Formula, Space group, Case, Method, Remark, Result, experiment
antifluorite K2S, -, "(111) surface plane, 4.2 Å thick film", TPSS, -, ionization energy 3.07 eV, -
Cd3S2Te, No. 12, -, r2SCAN meta-GGA, -, density of states within about 0.4 eV of the Fermi level 0.100 states/eV per atom, -
hafnium germanide Hf2Ge, No. 140, "neutral Hf vacancy (V_Hf), 24-atom supercell", DFT (PBE), -, mean outward shift of the defect site's first shell of neighbours -0.005 Å; largest shift of a host atom 0.170 Å, -
Sn3S2Se4, No. 156, "Sb-for-Se substitution (Sb_Se) (site 4 of 4), 1 in every 16 substituted", r2SCAN+rVV10, doubtful: it includes the strain energy of another functional's geometry, substitution energy 2.42 eV, -
SiGeCO6, No. 3, -, revPBE, doubtful: it includes the strain energy of another functional's geometry, energy of mixing from Si2GeO6 and GeC2O6 in the C222 structure -21.43 meV/atom, -
cobalt nickel silicide CoNiSi4, No. 166, "neutral Co vacancy (V_Co), 24 atoms per supercell, pure elements as reference", DFT (PBEsol), -, defect formation energy 3.14 eV, -
Nb2CN, No. 156, "neutral C vacancy (V_C), 36-atom supercell", DFT (PBE), -, density of states within about 0.4 eV of the Fermi level 0.576 states/eV per atom, -
magnesium tin bromide MgSn2Br6, No. 162, "(10-10) surface plane, 6.1 Å thick film", DFT-LDA, -, electron affinity 3.96 eV, -
indium hafnium oxide In2Hf2O7, No. 12, -, DFT (PBEsol), -, lowest optical phonon at the zone centre (negative if imaginary) 26.85 cm⁻¹; mean electronic relative permittivity 3.964; long-wavelength refractive index (mean over directions) 1.991, -
tin tungsten oxide Sn3WO8, No. 71, -, HSE06 hybrid DFT, -, computed band gap 0.00 eV, -
TaSi2, -, "(0001) film, about 9 Å thick, with Sn for the outermost Si", DFT (PBEsol), -, work function 4.18 eV, -
aluminum indium gallium oxide AlIn2GaO6, No. 146, -, DFT (PBE), -, hole mass (harmonic mean over directions) 1.689 m_e; energy of mixing from AlIn3O6 and AlGa3O6 in the R3 structure 11.14 meV/atom, -
A15 V3Al, -, "Si-for-Al substitution (Si_Al), 1 in every 8 substituted", PET-OMat-S (machine-learned potential), -, substitution energy -1.32 eV, -
VGeSn, No. 43, "(010) surface plane, 9.0 Å thick film", r2SCAN meta-GGA, doubtful: it includes the strain energy of another functional's geometry, surface energy 0.82 J/m2, -
CuAu-type CuInSe2, -, "neutral Cu self-interstitial (Cu_i), 32 atoms per supercell, pure elements as reference", r2SCAN meta-GGA, -, defect formation energy 1.96 eV, -
Co, No. 225, "(111) surface plane, 14.2 Å thick film", DFT-LDA, -, density of states within about 0.2 eV of the Fermi level 1.167 states/eV per atom; spin polarisation near the Fermi level -71.00 %; largest spin moment on one atom 1.727 μB, -
ZrNCl, No. 166, "ultrathin sheet, 2 ML", r2SCAN meta-GGA, -, mean electron mass 0.54 m_e, -
ordered CdS0.5Se0.5, No. 123, "neutral S on the Se site (S_Se), 32 atoms per supercell, pure elements as reference", PBE+D4, -, defect formation energy -0.37 eV, -
aluminum oxide Al2O3, -, "thin (0001)-oriented layer, thickness ≈ 9 Å, Ga substituted for the outermost Al", DFT (PBEsol), -, electron affinity 2.44 eV, -
InAlO3, C2/m, "(100) surface, 12.6 Å film", WC, -, ionization energy 6.75 eV, -
nickel silicide NiSi2, No. 225, -, r2SCAN meta-GGA, -, volume 13.0 Å³/atom, volume = 13.17 Å³/atom (diffraction)
Al2InP2As, No. 8, -, DFT (PBE), -, energy of formation -0.45 eV/atom, -
fluorite CeO2, -, "neutral Cu interstitial (Cu_i), 24-atom cell, Ce-rich growth conditions", SevenNet-l3i5 (machine-learned potential), -, defect formation energy 2.91 eV, -
manganese vanadium nitride MnVN2, No. 166, "(11-20) surface plane, 4.3 Å thick film", DFT (PBE), -, computed band gap 0.00 eV, -